Calculated properties

PBEsol run on Rb3KI4 (space group Cmmm), -3% biaxial strain in the (001) plane finished: mean atomic volume = 45.5 Å³/atom
PBEsol run on Al2PAs (space group P-4m2) finished: mean atomic volume = 21.6 Å³/atom
PET-MAD-S 1.6+D3(BJ) (machine-learned potential) run on HgZnSe2 (space group P-4m2) finished: Hill shear modulus = 20.18 GPa, E_VRH = 54.06 GPa, elastic stiffness coefficient c11 = 87.16 GPa, elastic stiffness coefficient c12 = 30.63 GPa, elastic stiffness coefficient c13 = 48.62 GPa, elastic stiffness coefficient c33 = 76.32 GPa
PBEsol run on SrCaMgTe3 (space group C2/c) (remark: doubtful) finished: m_e* = 0.35 mₑ
PET-OMat-S (machine-learned potential) run on Sr2MnO3 (space group Immm) finished: mean atomic volume = 15.1 Å³/atom
optPBE-vdW run on GaAl2BN4 (space group Pm) finished: mean atomic volume = 9.7 Å³/atom
r2SCAN+D4 run on CdS (space group P42/mnm) finished: frequency of the lowest Γ-point optical mode (negative values denote imaginary frequencies) = 11.06 cm⁻¹, mean high-frequency relative permittivity = 5.162, isotropically averaged refractive index n(λ → ∞) = 2.272 [measured: CdS (wurtzite, P63mc): electronic permittivity 5.2 (averaged), refractive index 2.529]
PET-OMat-S (machine-learned potential) run on CrPd3 (space group Pm-3m), using the CrRh3 cell parameters finished: frequency of the lowest Γ-point optical mode (negative values denote imaginary frequencies) = 171.0 cm⁻¹
r2SCAN run on CaMgC3 (space group Pmn21) finished: mean atomic volume = 14.6 Å³/atom
r2SCAN run on MoCu6Zn (space group P4/mmm) (remark: without LO-TO splitting) finished: maximum zone-center phonon frequency (no LO-TO splitting) = 248 cm⁻¹
PET-OMat-S (machine-learned potential) run on NiAlPSe (space group R3m) finished: Hill shear modulus = 21.28 GPa, E_VRH = 58.65 GPa, elastic stiffness coefficient c11 = 131.2 GPa, elastic stiffness coefficient c12 = 65.70 GPa, elastic stiffness coefficient c13 = 59.56 GPa, elastic stiffness coefficient c33 = 99.38 GPa
OFR2 run on Sr2Zn2In2Cd3Ga (space group C2) finished: electronic density of states near the Fermi level (within about 0.4 eV) = 0.414 states/eV per atom, energy of mixing ΔE_mix (reference states: SrZnInGa2 and SrZnInCd2, both in space group Imm2) = 10.82 meV per atom
HSE06 run on LuMoO4Br (space group P-1) finished: frequency of the lowest Γ-point optical mode (negative values denote imaginary frequencies) = 50.68 cm⁻¹
PBEsol+D3(BJ) run on Mg2Si (space group Fm-3m), ε_biax = -2% in the (111) plane (remark: without LO-TO splitting) finished: maximum zone-center phonon frequency (no LO-TO splitting) = 324 cm⁻¹ [measured: unstrained Mg2Si (Fm-3m): highest zone-centre phonon 266.9 cm⁻¹ (300 K, infrared-active TO mode)]
HSE06+D3(BJ) run on Li2ReCl6 (space group R-3) finished: elastic stiffness coefficient c44 = 6.55 GPa, max. atomic spin moment m_s = 2.115 μB, VRH Poisson's ratio = 0.250
r2SCAN run on ScTa5 (space group Cmmm) finished: mean atomic volume = 18.7 Å³/atom